Computed values

formula  space group  functional  remark  formation energy from the elements [eV per atom]  observed
Sc2MgO4  R3m  MACE-MPA-0 (machine-learned potential)  -  -3.34  -
monoclinic Mg$_{3}$Nb$_{2}$O$_{8}$  C2/m, No. 12  MACE-MPA-0 (machine-learned potential)  -  -2.81  -
tetragonal Pd$_{5}$Zn$_{2}$Cu  I4/mmm, No. 139  HSE06  -  -0.48  -
trigonal HgCd$_{5}$S$_{3}$Se$_{3}$  P3m1, No. 156  PBEsol  -  -0.52  -
trigonal In$_{2}$Al$_{4}$AsSb$_{5}$  P3m1, No. 156  mBEEF  -  -0.27  -
orthorhombic TlGaAl$_{3}$As$_{5}$  Imm2, No. 44  r2SCAN  -  -0.44  -
TaTiW8  P-1  optB86b-vdW  doubtful: it includes the strain energy of another functional's geometry  -0.07  -
orthorhombic In$_{6}$PAs$_{5}$  C222, No. 21  AM05  doubtful: it includes the strain energy of another functional's geometry  -0.21  -
monoclinic AlGa$_{3}$SiO$_{8}$  Cm, No. 8  PBEsol  -  -2.33  -
tetragonal digallium pentatelluride  I4/m, No. 87  PBEsol  -  -0.21  -
trigonal LiYTe$_{2}$  P3m1, No. 156  r2SCAN  -  -1.54  -
tetragonal YNiAl$_{5}$  P4/mmm, No. 123  PBEsol  -  -0.47  -
tetragonal Na$_{2}$Ba$_{2}$BiSb  P-4m2, No. 115  PET-MAD-S 1.6 (machine-learned potential)  -  -0.96  -
orthorhombic YAgSSe  Cmm2, No. 35  HSE06  doubtful: it includes the strain energy of another functional's geometry  -1.49  -
MgCd3S2Te2  Amm2  HSE06  -  -0.80  -
trigonal SrLaAg$_{2}$Si$_{2}$  P-3m1, No. 164  SevenNet-0 (machine-learned potential)  -  -0.46  -
orthorhombic RhAsTe  Pmn2$_{1}$, No. 31  PBEsol  -  -0.50  -
rhombohedral ScCuS$_{2}$  R-3m, No. 166  optB86b-vdW  -  -1.33  -
tetragonal Hf$_{3}$Zn$_{2}$Sn  P4/mmm, No. 123  r2SCAN  -  -0.19  -
trigonal Nb$_{3}$S$_{5}$Se  P3m1, No. 156  r2SCAN+rVV10  doubtful: it includes the strain energy of another functional's geometry  -1.23  -
orthorhombic Rb$_{4}$AuBr$_{3}$  Cmmm, No. 65  r2SCAN  -  -1.62  -
orthorhombic ScZr$_{2}$N  Cmmm, No. 65  PET-MAD-S 1.6 (machine-learned potential)  -  -1.02  -
rhombohedral MgHgSe$_{2}$  R3m, No. 160  GAM  -  -0.43  -
trigonal barium silicide  -  PET-OMAD-S (machine-learned potential)  -  -0.41  BaSi2 (Pnma): formation enthalpy = -140 kJ/mol (powder, Knudsen effusion vapour pressures)
rhombohedral calcium nitride fluoride  R-3m, No. 166  LDA  -  -2.39  -
Ag2CuSnS4  Fmm2  r2SCAN  -  -0.32  -
K2SeO4  I4/mmm  LDA  doubtful: it includes the strain energy of another functional's geometry  -1.31  K2SeO4 (Pnma): formation enthalpy = -1112.5 kJ/mol (298.15 K, derived from Gibbs energy and entropy)
monoclinic CaSiP$_{2}$O$_{8}$  C2/m, No. 12  r2SCAN+D3(BJ)-ATM  -  -2.82  -
orthorhombic Au$_{5}$Tl  Cmmm, No. 65  HSE06  -  0.05  -
tetragonal VNi  P4/mmm, No. 123  revTPSS  -  -0.19  -
orthorhombic Al$_{4}$GeHfO$_{10}$  Amm2, No. 38  SevenNet-0+D3(BJ) (machine-learned potential)  -  -2.91  -
triclinic AgInSnTe$_{3}$Se  P1, No. 1  optB88-vdW  doubtful: it includes the strain energy of another functional's geometry  -0.22  -